compound, symmetry, system, method, remark, result, lab value
Ca2 P1, "R-3m, #166", biaxially strained by -1% in the (0001) plane, PBE+D3(BJ), -, volume 32.4 Å³ per atom, -
ordered WS1.75Se0.25, "P3m1, #156", +0.8% strain applied along the [1-100] axis, PBE+D3(BJ), -, lattice constant a 3.185 Å; lattice constant c 24.39 Å; density 8.088 g/cm³; mean distance to the nearest neighbour 2.419 Å; shortest distance from Se to its first shell of neighbours 2.522 Å; longest distance from Se to its first shell of neighbours 2.528 Å, -
Ge1 Sn5, "F222, #22", biaxially strained by -2% in the (001) plane, DFT (PBEsol), -, volume 24.8 Å³ per atom, -
Sc3Al2N5, C2/m, -, DFT (PBEsol), -, lattice constant a 10.14 Å; lattice constant b 3.065 Å; lattice constant c 7.482 Å; density 4.248 g/cm³; mean distance to the nearest neighbour 2.102 Å; β of the conventional cell 119.6 °, -
MnPd4, I4/mmm, -, DFT (PBE), -, magnetic moment 0.87 μB per atom, -
NaCuH2O2, C2, -, MACE-MPA-0+D3(BJ) (machine-learned potential), -, volume 11.3 Å³ per atom, -
ordered MoS0.75Se0.75Te0.5, "Pm, #6", -, PET-MAD-S 1.6+D3(BJ) (machine-learned potential), -, lowest optical phonon at the zone centre (negative if imaginary) 26.06 cm⁻¹, -
InGaAlSb3, P3m1, -, LAK, -, volume 32.9 Å³ per atom, -
ordered Ga0.75Al0.25P0.5As0.5, "Pm, #6", "+1.6% biaxial strain in (001), no Poisson relaxation", PET-OMAD-S+D3(BJ) (machine-learned potential), -, "energy relative to the unstrained cell 5.993 meV/atom; mean in-plane stress, positive in tension 2.785 GPa", -
C2 Nb1 Zr1, "R-3m, #166", -, PET-OMAD-S (machine-learned potential), -, lowest optical phonon at the zone centre (negative if imaginary) 169.3 cm⁻¹, -
wurtzite AlSb, -, biaxially strained by +2.4% in the (11-20) plane, GW (G0W0@PBE), -, computed band gap 1.30 eV, unstrained AlSb (F-43m): band gap 1.6 eV (300 K)
O4 Ti1 W1, "P2_1/c, #14", -2% strain applied along the [100] axis, DFT (PBE), -, "density of states within about 0.4 eV of the Fermi level 0.557 states/eV per atom; energy relative to the unstrained cell 3.326 meV/atom; uniaxial stress, positive in tension -4.029 GPa", -
ordered Al0.5Ga0.5PO4, "C2, #5", -, DFT (PBEsol), -, lattice constant a 7.106 Å; lattice constant b 7.089 Å; lattice constant c 6.995 Å; density 2.702 g/cm³; mean distance to the nearest neighbour 1.578 Å; β of the conventional cell 90.58 °, -
Bi1 S4 V1, "P2/m, #10", biaxially strained by +3% in the (100) plane, PBE+D3(BJ), -, volume 20.9 Å³ per atom, -
La2YAl3O9, Cmmm, +2.4% biaxial strain in the (001) plane, optB88-vdW, -, hole mass (harmonic mean over directions) 0.879 m_e, -
Si1 V1 W1, "I4mm, #107", -, revPBE, -, density of states within about 0.2 eV of the Fermi level 0.811 states/eV per atom; mean Fermi velocity 3.690 10⁵ m/s, -
BaZn2Si2, Imm2, -, DFT (PBE), -, density 5.112 g/cm³; mean distance to the nearest neighbour 2.752 Å; lattice constant a 4.475 Å; lattice constant b 4.502 Å; lattice constant c 10.46 Å; mean distance from the Ba site to its 16 nearest neighbours 3.437 Å, -
Br1 F1 K1 Rb1, "Pmmm, #47", -, DFT (PBEsol), -, longest distance from K to its first shell of neighbours 3.796 Å, -
In5GaAs6, P-4m2, at 1.5 GPa, r2SCAN meta-GGA, -, change in volume -2.348 %, -
N2 V1 Zr1, "P-6m2, #187", -, PET-OMat-S (machine-learned potential), -, bulk modulus 250 GPa, -
ordered Zr0.5Ti0.5WSi2, "Pmm2, #25", biaxially strained by +1% in the (100) plane, SevenNet-0 (machine-learned potential), -, volume 15.8 Å³ per atom, -
Cl4 Co1 Li2, "Cmmm, #65", -, r2SCAN meta-GGA, -, magnetic moment 0.43 μB per atom, "saturation moment per atom 0.34 μB (powder, in a saturating field, 2.5 K, SQUID magnetisation at 70 kOe)"
SC16 GaAs, -, -, DFT-LDA, doubtful, density 5.874 g/cm³, GaAs (F-43m): density 5.3165 g/cm³ (300 K)
Al3 O6 Y1, "R3, #146", -, DFT (PBE), doubtful: it includes the strain energy of another functional's geometry, formation energy -3.03 eV per atom, -
HfTiGe2, P21/m, -, SevenNet-l3i5 (machine-learned potential), -, shear modulus (Hill average) 47.24 GPa; Young's modulus (Hill average) 126.3 GPa, -
Ni3TeP3Cl3, R3, +1.6% uniaxial strain along [0001], DFT-LDA, -, volume 19.6 Å³ per atom, -
ordered Cd0.75Zn0.25Te0.5Se0.5, "Cmm2, #35", "+1% biaxial strain in (010), no Poisson relaxation", PBE0@PBE, -, computed band gap 1.88 eV, -
C3 Hf1 Ta2, "Immm, #71", -, DFT-LDA, -, density of states within about 0.2 eV of the Fermi level 0.282 states/eV per atom, -
RuNiAl2, P4/mmm, +1.5% biaxial strain in the (001) plane, DFT (PBE), -, lattice constant a 3.047 Å; lattice constant c 5.667 Å; density 6.747 g/cm³; mean distance to the nearest neighbour 2.576 Å; shortest distance from Al to its first shell of neighbours 2.574 Å; longest distance from Al to its first shell of neighbours 3.047 Å, -
ordered InSe0.5S0.5, -, two-dimensional (2D) nanosheet, DFT-LDA, -, computed band gap 1.78 eV, -
C2 Na2 Pd1, "P-3m1, #164", biaxially strained by -1% in the (0001) plane, DFT (PBEsol), -, electron effective mass 0.21 electron masses, -
ordered Sc0.5In0.5N, "P4/mmm, #123", -, DFT (PBE), -, lowest optical phonon at the zone centre (negative if imaginary) 145.2 cm⁻¹, -